Calculated properties

NaMoIn2F6 (sodium molybdenum indium fluoride) in I4/mmm
functional: TPSSh
net magnetization: 0.30 μ_B/atom

CrPd5Cu2 intermetallic in I4/mmm
functional: r²SCAN
remark: not the ground state
net magnetization: 0.40 μ_B/atom

TiCo3 intermetallic in R-3m
functional: r²SCAN
remark: doubtful
net magnetization: 0.74 μ_B/atom

La3Cr2N6 in I4/mmm, spins ferromagnetic
functional: r²SCAN
net magnetization: 0.26 μ_B/atom

Co2Pt intermetallic in Cmcm, AFM ↑↓↑↓
functional: LDA
net magnetization: 0.00 μ_B/atom

FeRh2Te4 in P-1
functional: HISS
net magnetization: 0.00 μ_B/atom

CuFeO2 (copper iron oxide) in P63/mmc, parallel magnetic moments
functional: AM05+U
remark: doubtful: it relaxed to a cell whose proportions differ from the given one's by over 8%
net magnetization: 1.25 μ_B/atom
measured: CuFeO2 (delafossite, rhombohedral, R-3m): saturation moment per atom 1.25 μB (powder, in a saturating field, 8 K, pulsed-field magnetization)

Pd2MnGa intermetallic in Fm-3m, 10 GPa
functional: optB86b-vdW
net magnetization: 1.01 μ_B/atom